First-principles data

At the DFT-HSE06 level, trigonal Na5ScO2F4 (P-3m1, #164) shows a calculated band gap of 6.08 eV.
At the DFT-HSE06 level, MgTlBi (Cmcm) shows a calculated band gap of 0.00 eV.
According to DFT-HSE06, Cs4AuSbCl10 (I4/mmm) has a calculated band gap of 1.19 eV.
According to DFT-HSE06, orthorhombic FeAlO2(OH)2 (Fdd2, #43) has a calculated band gap of 3.62 eV.
At the r²SCAN+D4 level, rhombohedral LiRh2Bi6 (R-3, #148) shows a calculated band gap of 0.00 eV.
At the DFT-r2SCAN level, BiPt4Te3 (Imm2) shows a calculated band gap of 0.00 eV.
According to DFT-PBE, tetragonal copper tungsten sulfide (I-42m, #121) has a calculated band gap of 1.55 eV. In the lab, it shows a band gap of 2.1 eV (powder, diffuse reflectance).
At the r²SCAN+rVV10 level, monoclinic Bi2MnO3F3 (Pc, #7) shows a calculated band gap of 1.17 eV.
At the DFT-HSE06 level, ThTiGeO6 (Cm) shows a calculated band gap of 5.07 eV.
According to r²SCAN+U, monoclinic Sr2Co2O5 (C2, #5) has a calculated band gap of 1.67 eV.
At the DFT-r2SCAN level, orthorhombic TiAsTe (Immm, #71) shows a calculated band gap of 0.00 eV.
According to r²SCAN+rVV10, triclinic BiGeTaO6 (P-1, #2) has a calculated band gap of 3.47 eV.
At the DFT-HSE06 level, hexagonal cobalt(II) oxide shows a calculated band gap of 2.22 eV.
According to DFT-HSE06, tetragonal Li2SiAs2 (P-4m2, #115) has a calculated band gap of 0.51 eV.
At the DFT-HSE06 level, tetragonal Ba2ZrSe4 (I4/mmm, #139) shows a calculated band gap of 0.90 eV.
At the r²SCAN+rVV10 level, rhombohedral Mg2CdF6 (R-3, #148) shows a calculated band gap of 5.52 eV.
According to DD-r²SCANH with spin-orbit coupling, La2GaAlO6 (P21/c) has a calculated band gap of 6.43 eV.
At the DFT-PBE level, orthorhombic Hf3Fe4Si4 (Immm, #71) shows a calculated band gap of 0.00 eV.
According to DFT-HSE06, orthorhombic ZrIrP (Pnma, #62) has a calculated band gap of 0.00 eV.
At the HSEsol level, tetragonal potassium tetrachloropalladate (P4/mmm, #123) shows a calculated band gap of 3.21 eV. In experiments on K2PdCl4 (P4/mmm), the optical gap is 1.83 eV (single crystal, 8 K, optical absorption).
According to DFT-HSE06, rhombohedral Cs3P7 (R3, #146) has a calculated band gap of 1.78 eV.
According to DFT-HSE06, tetragonal K2PdBr5 (P4/mmm, #123) has a calculated band gap of 0.86 eV.
According to GW (G₀W₀@r²SCAN), orthorhombic LiCaP (Pnma, #62) (start: r²SCAN) has a calculated band gap of 2.59 eV.
At the HSE06+D3 level, orthorhombic KCuF4 (Cmc21, #36) shows a calculated band gap of 3.57 eV.
According to r²SCAN+rVV10, half-Heusler ZrPtSn has a calculated band gap of 1.12 eV.
According to DD-r²SCANH with spin-orbit coupling, chalcopyrite cadmium silicon arsenide (I-42d, #122) has a calculated band gap of 1.54 eV. Experiment gives it a band gap of 1.6 eV.
At the DFT-r2SCAN level, orthorhombic KMn4AsS3 (Cmmm, #65) shows a calculated band gap of 1.43 eV.
According to DFT-r2SCAN, cubic Cs2TlCrF6 (Fm-3m, #225) has a calculated band gap of 3.58 eV.
At the DFT-HSE06 level, BeBr2 (Ibam) shows a calculated band gap of 6.54 eV.
At the DFT-r2SCAN level, tetragonal PaRu2Si2 (I4/mmm, #139) shows a calculated band gap of 0.00 eV.
According to DFT-HSE06, orthorhombic SiTeS (I212121, #24) has a calculated band gap of 1.95 eV.
According to DFT-PBE, tetragonal LaCoC (P42/mmc, #131) has a calculated band gap of 0.00 eV.